Compound, Space group, System, Method, Remark, Result, measured
CaSrBa2S4, P2/m, "As at the S position (next to 3 Ba, 1 Ca and 2 Sr), 1 of 16 replaced", HSE06, -, calculated maximum gap around the Fermi energy 1.135 eV; calculated HOMO-LUMO energy gap ΔE_HL 1.077 eV; total spin moment m_s of the cell 1 Bohr magnetons; maximum spin magnetic moment on a single atom 0.598 Bohr magnetons, -
Au6SrSi(10-10) surface, R-3m, 9.7 Å slab, PBEsol, doubtful, density of states N(E) averaged over approximately E_F ± 0.2 eV 0.334 states/eV per atom, -
Zr2AgAl, P4/mmm, "Zn substituting for Al, 1 in 8", r2SCAN+SOC, -, density of states N(E) averaged over approximately E_F ± 0.4 eV 0.739 states/eV per atom, -
InAgSTe(010) surface, Cc, 13.0 Å slab, LDA, -, E_vac − E_VBM 5.65 eV, -
SnCu2Sc2(100) surface, Cmmm, 8.3 Å slab, r²SCAN, doubtful, density of states N(E) averaged over approximately E_F ± 0.2 eV 0.889 states/eV per atom, -
AlNiPdHf, P63mc, -, r2SCAN+rVV10, -, calculated energy band gap 0.00 eV, -
Al2Ga6PNAs6, Amm2, -, r²SCAN, -, mean nearest-neighbour (NN) distance of nitrogen for a coordination number of 4 2.031 Å, -
Sn3S3Se2Te, P1, "I at the Te position, 1 of 4 replaced", r2SCAN+D3(BJ), -, substitution energy -0.63 eV, -
cubic perovskite SrFeO3, Pm-3m, -, r2SCAN-L, -, magnetic moment 0.71 μ_B/atom, "saturation moment per atom = 0.7 μB (in a saturating field, 4 K, pulsed-field magnetization along [111])"
AlAuNiZr(10-10) surface, P-3m1, 11.0 Å slab, r²SCAN, -, surface energy 2.16 J m⁻², -
Fe2LaSi, R-3m, -, r²SCAN, -, unit-cell edge length a 4.103 Å; c 15.49 Å; density 6.150 g/cm^3; nearest-neighbor distance averaged over all atoms 2.510 Å; closest atom–atom distance 2.387 Å, -
ZnPtBa, P63/mmc, -, r2SCAN+SOC, -, density of states N(E) averaged over approximately E_F ± 0.2 eV 0.432 states/eV per atom, -